At the VASP (PBEsol with hybrid band edges) level, 4H-SiC, doped with 10^18.9 cm⁻³ Al, grown at 1900 °C with anion share 1 and 10^−1 bar of hydrogen (remark: hydrogen from H2 or its compound with the anion, whichever gives it the lower chemical potential) shows a log10 of the holes per cm³ of 16.56, a log10 of the compensating charge per cm³ of 15.13 and a supersaturation of -0.797 eV.
According to r²SCAN, YBi2O4Cl [P4/mmm] has a volume of 16.8 Å³ per atom. In experiments on it, the volume is 16.46 Å³/atom (diffraction).
At the r2SCAN+rVV10 level, the (001) Hf2P3S surface [P4/nmm] shows a work function of 4.48 eV.
At the HSE06 level, hexagonal tripotassium antimonide shows a calculated band gap of 0.98 eV. In the lab, it shows a band gap of 1.1 eV (hexagonal, Na3As type, n-type).
According to the study of a defect (r2SCAN+rVV10, against HSE06's band edges), a hydrogen interstitial defect in LiCu2I3 [Imm2] has a defect's formation energy in mid-gap, under the growth that favours it of 1.00 eV.
According to r²SCAN, LiMoO2(PO4) [Fddd] has a volume of 14.2 Å³ per atom. Experimentally, LiMoO2(PO4) (P21/c) has a volume of 12.47 Å³/atom (293 K, diffraction).
According to r²SCAN, cesium metatantalate [Pbcm] has a calculated band gap of 4.75 eV.
According to r²SCAN, AcRuSi3 [I4mm] has a net magnetic moment of 0.00 μB per atom.
According to r²SCAN, GdRu2GeC [Cmcm] has a largest atomic moment of 7.00 μB, a magnetisation of 0.00 T, a size of the spin polarisation at Fermi level of 0.0 % and a lead of parallel spins over the best other order of -3 meV per magnetic atom.
According to r²SCAN, Al2O3: α-Al2O3 with 2 C, 1 O and 1 Si added, and 3 Al removed, in charge state +1, structure a51dac has an energy from the start of -9.27 eV.
At the HSE06 level, vacancy-ordered double perovskite dipotassium hexachloropalladate [Fm-3m] shows a calculated least direct gap of 2.23 eV.
According to our DFT code (LDA), Ga3InPAs3 on GaAs at +0% strain, anion first (remark: positive if it keeps its carrier in the second material) has a conduction band offset of -0.0372 eV.
At the r²SCAN level, the (10-10) hexagonal yttrium monoaluminate surface [P6_3/mmc] shows a surface energy of 0.88 J/m².
At the VASP (PBEsol with hybrid band edges) level, GaSb with 45% GaAs, doped with 10^17.8 cm⁻³ Zn, grown at 450 °C with anion share 0.5 and 10^−1 bar of hydrogen, annealed at 450 °C shows a log10 of the holes per cm³ of 17.75 and a supersaturation of -0.553 eV.
At the PBE level, NaYTa2N4 [P2/m] shows a formation energy of -1.14 eV per atom.
According to r²SCAN, the (111) LaPdGe2 surface [Cmcm] has a surface energy of 1.07 J/m².
According to r²SCAN, Ca2AcCu2Si2 [C2/m] has a formation energy of -0.46 eV per atom.
At the r²SCAN level, Hf2Pb2B [P-3m1] shows a net magnetic moment of 0.15 μB per atom.
According to r²SCAN, PtCdSi [F-43m] has a net magnetic moment of 0.00 μB per atom.
According to HSE06, NiPdO4 [P2_1/c] has a calculated band gap of 1.73 eV.
At the DFT code (r2SCAN) level, WS2:Nb ([Nb] = 10^20.65 cm⁻³, growth temperature 1100 °C, anion share 0.92) shows a log10 of the holes per cm³ of 20.65, an acceptor level of 0.110 eV, a log10 of the solubility per cm³ of 20.83 and a supersaturation of -0.142 eV.
At the r²SCAN level, BaZn2 [Imma] shows a formation energy of -0.20 eV per atom.
According to HSE with spin-orbit coupling, exact exchange interpolated by composition, Ga4As3Sb has a height of the lowest X or L valley of 0.409 eV.
At the PBE level, the (103) surface of α-MoSi2 [I4/mmm] shows a work function of 4.55 eV. When MoSi2 (I4/mmm) is measured, the work function is 4.5 eV (approximate mid-value of reported values).
According to HSE06, CsTaN2 [I-42d] has a calculated band gap of 3.24 eV. Measurements on CsTaN2 (Fd-3m) find a band gap of 2.2 eV (powder, diffuse reflectance).
According to r²SCAN, BiAsO4 [P21/c] has a net magnetic moment of 0.00 μB per atom.
According to VASP (PBEsol with hybrid band edges), ZnTe–MgTe alloy (36% MgTe) doped with P to 10^18.5 cm⁻³, grown at 750 °C, anion share 0.67 and a hydrogen partial pressure of 10^−1 bar, with a post-growth anneal at 450 °C has a log10 of the holes per cm³ of 17.34 and a supersaturation of 0.287 eV.
At the PET-MAD, on a structure that it relaxed and DFT didn't level, the (0001) Rh2Cu surface [P-3m1] shows an adsorption energy of C by a learned potential, which relaxed the structure of 3.64 eV, an adsorption energy of CH3 by a learned potential, which relaxed the structure of 0.49 eV and an adsorption energy of C less that of CH3 by a learned potential, which relaxed the structure of 3.15 eV.
At the RPBE adsorption energies and vibrations in a desorption rate by detailed balance level, Pt3Sn/Pt(111) (ε = −1%, T = 150 °C) shows a desorption temperature of 282 K.
According to our DFT code (rVV10), SiGeO4-LAU at T = 258 K and p = 3 bar (Kr/Ar mixture with 10% Kr, desorption pressure 0.02 bar) has a working capacity of 0.369 mmol/g.
At the r2SCAN+rVV10 level, the (10-14) rhombohedral molybdenum diboride surface shows a surface energy of 2.73 J/m².
According to r2SCAN+U ΔSCF, LiBaH3 [Pm-3m] has a Stokes shift of Eu²⁺ of 0.39 eV and a depth of Eu²⁺'s 5d level below the conduction band of 0.17 eV.